## trigonal InGa3Se3S (No. 156)
PBE+D3(BJ) results
volume: 25 Å³/atom

## baddeleyite (ZrO2), (010)-plane biaxial strain: -1.5%
PW91 results
theoretical smallest direct gap: 3.689 eV
experiment: unstrained ZrO2 (monoclinic, P21/c): smallest direct gap = 5.3 eV (electron energy loss spectroscopy)

## tetragonal NbIrAl2 (No. 119)
MACE-MPA-0 (machine-learned potential) results
remark: without LO-TO splitting
highest zone-center phonon frequency: 316 cm-1

## hexagonal CdGeAs4P2 (No. 187), P = 6 GPa
DFT (PBE) results
theoretical band gap: 0.0 eV

## rhombohedral LiBiPb2O6 (No. 146), under biaxial strain of -1.5% in the (0001) plane, other dimensions fixed
PET-MAD-S 1.6 (machine-learned potential) results
energy relative to the unstrained cell: 4.749 meV/atom
mean in-plane stress, positive in tension: -3.733 GPa

## Li2SnPbI6 (P4/mmm)
DFT (PBEsol) results
formation energy: -0.7 eV/atom

## tetragonal TiNbC2 (No. 123), (001)-plane biaxial strain: +1.5%
optB88-vdW results
density of states within about 0.2 eV of the Fermi level: 0.334 states/eV per atom
mean Fermi velocity: 6.237 10⁵ m/s

## hexagonal MoP (No. 194)
rev-vdW-DF2 results
volume: 14 Å³/atom
experiment: MoP (P-6m2): volume = 14.35 Å³/atom (diffraction)

## MoTe2, nanosheet
DFT-LDA results
electron affinity: 3.9 eV

## cubic La2FeAlO6 (No. 225)
PET-OMat-S (machine-learned potential) results
remark: not the ground state
longitudinal speed of sound in a polycrystal: 6.788 km/s
transverse speed of sound in a polycrystal: 4.036 km/s
elastic Debye temperature: 594.2 K

## MgCl2, nanosheet
DFT (PBE) results
formation energy: -1.8 eV/atom

## rhombohedral GeSi3 (No. 160)
SevenNet-0 (machine-learned potential) results
volume: 21 Å³/atom

## monoclinic HfTi3Si4 (No. 6), (001)-plane biaxial strain: -1.5%
DFT (PBE) results
volume: 15 Å³/atom

## cubic K2OsBr6 (No. 225)
DFT-LDA results
net magnetic moment: 0.2 μB/atom

## B2 FeCo (Pm-3m)
DFT (PBE) results
volume: 11 Å³/atom
experiment: volume = 11.66 Å³/atom (diffraction)

## orthorhombic TiHfSi2 (No. 47)
PET-MAD-S 1.6 (machine-learned potential) results
lowest optical phonon at the zone centre (negative if imaginary): -79.06 cm⁻¹

## orthorhombic TaNbN2 (No. 44)
DFT (PBEsol) results
bulk modulus: 351 GPa

## monoclinic V2As2P (No. 12)
DFT (PBE) results
largest spin moment on one atom: 0.000 μB

## fcc Ni
DFT (PBEsol) results
density of states within about 0.2 eV of the Fermi level: 1.630 states/eV per atom
mean Fermi velocity: 2.920 10⁵ m/s
spin polarisation near the Fermi level: -79.28 %
largest spin moment on one atom: 0.659 μB
Drude plasma energy (mean over directions): 7.363 eV
resistivity times mean free path, ρλ (mean over directions): 3.862 10⁻¹⁶ Ω m²
experiment: ordered moment = 0.6 μB (fcc, for Ni, 0 K, neutron diffraction), plasma energy = 4.88 eV (Drude fit by eye to infrared optical constants); Ni (Fm-3m): product of resistivity and mean free path = 18.3 10⁻¹⁶ Ω m² (film, 295 K, by Fuchs' model, Fuchs-Sondheimer fit of resistivity against thickness)

## orthorhombic ZrTiSi2 (No. 31), (010)-plane biaxial strain: +2%
DFT (PBE) results
longest distance from Zr to its first shell of neighbours: 2.940 Å
strain normal to the (010) plane: -1.599 %

## MnP2GeSe6, sheet
DFT (PBE) results
net magnetic moment: 0.5 μB/atom

## GaPI (P-3m1)
rev-vdW-DF2 results
remark: doubtful
density of states within about 0.2 eV of the Fermi level: 0.319 states/eV per atom

## TiO2-B, (001)-plane biaxial strain: -3%
DFT (PBEsol) results
lattice constant a: 11.81 Å
lattice constant b: 3.622 Å
lattice constant c: 6.706 Å
density: 3.854 g/cm³
mean distance to the nearest neighbour: 1.829 Å
shortest distance from Ti to its first shell of neighbours: 1.765 Å
experiment: TiO2 (C2/m): a = 12.179, b = 3.741, c = 6.525 Å (powder, diffraction, on the paper's own axes); unstrained TiO2 (TiO2(B), monoclinic, C2/m): density = 3.73 g/cm³

## WZ GaAs
B3LYP results
theoretical band gap: 1.7 eV
experiment: GaAs (zincblende, F-43m): band gap = 1.43 eV

## monoclinic Ga3AlO6 (No. 8)
DFT (PBEsol) results
shortest distance from O to its first shell of neighbours: 1.835 Å
longest distance from O to its first shell of neighbours: 2.067 Å

## monoclinic Tl3Cu5O4 (No. 5)
DFT (PBEsol) results
volume: 17 Å³/atom

## hexagonal ReSSe (No. 186)
optB88-vdW results
density of states within about 0.2 eV of the Fermi level: 0.727 states/eV per atom

## Cd2TiGeO6 (R3), +2% biaxial strain in the (0001) plane
DFT (PBE) results
lattice constant a: 5.365 Å
lattice constant c: 14.84 Å
density: 5.946 g/cm³
mean distance to the nearest neighbour: 1.993 Å
shortest distance from Ti to its first shell of neighbours: 1.939 Å
longest distance from Ti to its first shell of neighbours: 2.091 Å

## orthorhombic Fe2Co3Pt3 (No. 69)
MACE-MPA-0 (machine-learned potential) results
shear modulus (Hill average): 99.24 GPa
Young's modulus (Hill average): 258.2 GPa

## monoclinic ZrTiWSi6 (No. 3), under biaxial strain of +1.5% in the (001) plane, other dimensions fixed
r2SCAN meta-GGA results
density of states within about 0.2 eV of the Fermi level: 0.248 states/eV per atom
energy relative to the unstrained cell: 8.906 meV/atom
mean in-plane stress, positive in tension: 6.343 GPa

## alpha-Si3N4 (No. 159), under biaxial strain of -2.4% in the (0001) plane, other dimensions fixed
DFT (PBEsol) results
remark: without LO-TO splitting
highest zone-center phonon frequency: 1069 cm-1
experiment: unstrained Si3N4 (P31c): highest zone-centre phonon = 1034 cm⁻¹ (powder, Raman spectroscopy at room temperature)

## monoclinic Ni8Ge3Si5 (No. 8)
DFT-LDA results
theoretical band gap: 0.0 eV